Calculated properties

CaFeOS (P21) | r2SCAN (remark: doubtful: differences from other cells or methods may come from unequal k-meshes, smearings or other settings) | largest spin moment on one atom: 3.162 μB
Rb2CrH5 (No. 123) | r2SCAN+rVV10 (remark: not the ground state) | largest spin moment on one atom: 2.350 μB
Mn2CoSn (No. 216), -2% isotropic strain within the (111) plane | PBEsol+SOC (remark: doubtful: the run may have ended in a false, metastable or unconverged electronic or spin state) | largest spin moment on one atom: 3.147 μB
Fr2MoOI5 (No. 107), -4.5% strain along the [110] axis, no transverse cell relaxation | LAK (remark: not the ground state) | largest spin moment on one atom: 0.897 μB
CuSeO3 (P-1), at 2 GPa | r2SCAN+D4 (remark: not the ground state) | largest spin moment on one atom: 0.672 μB [measured: CuSeO3 (monoclinic, P21/c) at ambient pressure: ordered moment = 0.73 μB (for Cu, 1.5 K, neutron diffraction)]
Ba2OsBiO6 (No. 148), under 6 GPa | HISS (remark: not the ground state) | largest spin moment on one atom: 1.743 μB
Li2MoOF5 (No. 8) | MVS | largest spin moment on one atom: 0.942 μB
1T-Gd2CCl2 (No. 164) | LDA+U | largest spin moment on one atom: 6.886 μB
MnAl2Te4 (No. 121), shear strain of +2.25% between the [001] and [110] directions | mTASK | largest spin moment on one atom: 4.591 μB
NaRuF6 (No. 148) | LDA | largest spin moment on one atom: 2.030 μB
K2FeGeTe4 (No. 121), under uniaxial strain of +0.5% in the [001] direction | PBEsol | largest spin moment on one atom: 3.240 μB | energy relative to the unstrained cell: 0.133 meV/atom | uniaxial stress, positive in tension: 0.271 GPa
GdY3O4F4 (No. 8) | HSE06 | largest spin moment on one atom: 6.933 μB | energy of mixing from GdOF and YOF in the R-3m structure: 1.742 meV/atom